DFT results

Compound; Space group; Method; Birefringence magnitude; Refractive index n; observed
CdAlSbTe; R3m; r2SCAN, of the electrons alone, at long wavelengths; 0.060; 3.008; -
Cs3Tl(SO4)2; Pmn2_1; r2SCAN, of the electrons alone, at long wavelengths; 0.014; 1.629; -
BiSbTeSe2; R3m; r2SCAN, of the electrons alone, at long wavelengths; 1.129; 4.581; -
cadmium telluride; -; r2SCAN, of the electrons alone, at long wavelengths; 0.000; 2.736; refractive index = 2.74 (at 1550 nm)
magnesium oxide; -; HSE06, of the electrons alone, at long wavelengths; 0.000; 1.724; refractive index = 1.735 (at 589 nm)
KSbS2; P2_1/c; r2SCAN, of the electrons alone, at long wavelengths; 0.468; 2.338; -
SrCa3La2As2O12; P1; r2SCANh, of the electrons alone, at long wavelengths; 0.019; 1.944; -
Ga2TeS2; I4_1md; r2SCAN, of the electrons alone, at long wavelengths; 0.084; 2.417; -
tetragonal strontium molybdate; -; HSE06, of the electrons alone, at long wavelengths; 0.001; 1.808; refractive index = 1.94 (scheelite, single crystal)
HgZn3Se4; Pmn2_1; HSEsol, of the electrons alone, at long wavelengths; 0.033; 2.595; -
copper tantalum telluride; P-43m; HSEsol, of the electrons alone, at long wavelengths; 0.000; 2.791; -
ordered inverse spinel manganese orthotitanate; -; HSE06, on the structure from r2SCAN+U, of the electrons alone, at long wavelengths; 0.007; 2.138; -
RbK2TbV2O8; P-3m1; r2SCAN, of the electrons alone, at long wavelengths; 0.016; 1.782; -
barium gallate; P6_3; HSE06, of the electrons alone, at long wavelengths; 0.023; 1.754; -
BeGeP2; I-42d; r2SCAN, of the electrons alone, at long wavelengths; 0.009; 3.094; -
X2 phase yttrium orthosilicate; -; HSE06, of the electrons alone, at long wavelengths; 0.022; 1.775; refractive index = 1.8 (monoclinic C, single crystal)
wurtzite-stannite copper cadmium germanium sulfide; Pmn2_1; r2SCAN, of the electrons alone, at long wavelengths; 0.128; 2.797; -
CuGa2AsS2; I-4m2; r2SCAN, of the electrons alone, at long wavelengths; 0.008; 3.068; -
Cu3ScS3; R-3; r2SCAN, of the electrons alone, at long wavelengths; 0.267; 3.240; -
indium sulfide; R-3c; HSEsol, of the electrons alone, at long wavelengths; 0.034; 2.743; In2S3 (γ, P-3m1): refractive index = 2.84 (300 K, Sb-doped)
GaAl3O6; P-1; HSE06, of the electrons alone, at long wavelengths; 0.018; 1.757; -
Al2GeS; I-42d; r2SCAN, of the electrons alone, at long wavelengths; 0.092; 2.984; -
InCrCl6; C2; HSE06, on the structure from r2SCAN, of the electrons alone, at long wavelengths; 0.194; 1.789; -
lithium calcium germanate; I-42m; HSE06, of the electrons alone, at long wavelengths; 0.009; 1.731; -